Compound	Symmetry	System	Method	Remark	Result	measured
HfZrGe<sub>2</sub>Si<sub>2</sub>	C2, #5	-	MACE-MPA-0 (machine-learned potential)	without LO-TO splitting	highest optical phonon frequency at Γ 267 1/cm	-
Lu	P63/mmc	-	r²SCAN	-	electronic density of states near the Fermi level (within about 0.2 eV) 1.655 states/eV per atom; avg. Fermi velocity v<sub>F</sub> 3.001 10⁵ m/s	-
LiCuBi<sub>2</sub>S<sub>6</sub>	R3, #146	(0001) plane strained biaxially by +1.2%	GGA-PBEsol	-	lattice parameter along the a axis 6.599 Å; cell parameter along the c axis 16.87 Å; mass density 5.330 g/cm^3; ⟨d<sub>NN</sub>⟩ 2.449 Å; distance from sulfur to the closest atom in its first coordination shell 2.367 Å; maximum distance from S to its first-shell neighbors 2.781 Å	-
β-brass (CuZn)	Pm-3m, #221	(110) plane strained biaxially by -1.2%	GGA-PBEsol	-	electronic density of states near the Fermi level (within about 0.2 eV) 0.241 states/eV per atom; avg. Fermi velocity v<sub>F</sub> 12.98 10⁵ m/s; strain energy per atom 2.654 meV atom⁻¹; half-trace of the in-plane stress tensor (compression negative) -3.106 GPa	-
InGaS2	R3m	on the lattice of InGaSe2	PBE+D3(BJ)	-	min. optical phonon freq. at Γ (imag. as negative) 56.74 1/cm	-
SiO<sub>2</sub>	Pna2<sub>1</sub>, #33	[100]–[010] shear strain: +1.5%	GGA-PBE	-	strain energy per atom 0.312 meV atom⁻¹; shearing stress 0.429 GPa	-
CdZnS<sub>2</sub>	P-4m2, #115	(110) in-plane biaxial strain of +1%, no out-of-plane cell relaxation	GGA-PBE	-	⟨d<sub>NN</sub>⟩ 2.439 Å; distance from zinc to the closest atom in its first coordination shell 2.396 Å; maximum distance from Zn to its first-shell neighbors 2.396 Å	-
AlFe<sub>2</sub>Si	Fm-3m, #225	-	PET-OMat-S (machine-learned potential)	-	polycrystalline shear modulus in the Voigt-Reuss-Hill approximation 113.5 GPa; Young's modulus (Voigt–Reuss–Hill average) 287.6 GPa; C<sub>11</sub> 330.0 GPa; C<sub>12</sub> 144.0 GPa; C<sub>44</sub> 129.7 GPa; ν<sub>H</sub> 0.267	-
SbScSe<sub>2</sub>Te	R3m, #160	-	SevenNet-0+D3(BJ) (machine-learned potential)	doubtful: it relaxed to a cell whose proportions differ from the given one's by over 8%	ΔE<sub>f</sub> -0.86 eV atom⁻¹	-
SnSiC<sub>2</sub>	P3m1, #156	-	RPBE	-	m<sub>h</sub>* (harmonic average over directions) 0.454 m0	-
SrSnO<sub>3</sub>	Imma, #74	at 7.5 GPa	rigid-ion Morse (force field)	-	cell volume per atom 12.8 Å³/atom	SrSnO3 (Pnma) at ambient pressure: volume = 13.07 Å³/atom (diffraction)
NaAg<sub>3</sub>Al	P6/mmm, #191	-	PW91	-	ΔE<sub>f</sub> -0.07 eV atom⁻¹	-
CrVCN	Cm	-	GGA-PBEsol	not the ground state	ΔE<sub>f</sub> -0.53 eV atom⁻¹	-
In<sub>7</sub>GaNSb<sub>7</sub>	Cm, #8	-	GGA-PBE	-	calculated energy gap 0.00 eV	-
ScOs<sub>2</sub>	P6<sub>3</sub>/mmc, #194	uniaxial strain ε = +1.5% along [1-100]	r²SCAN	-	cell volume per atom 16.6 Å³/atom	-
FePtPdNi	Pmmm	-	r²SCAN	-	electronic density of states near the Fermi level (within about 0.2 eV) 0.542 states/eV per atom; avg. Fermi velocity v<sub>F</sub> 4.123 10⁵ m/s; electron spin polarization in an energy window around E<sub>F</sub> -55.68 %; highest spin magnetic moment among all atomic sites 3.567 μB	-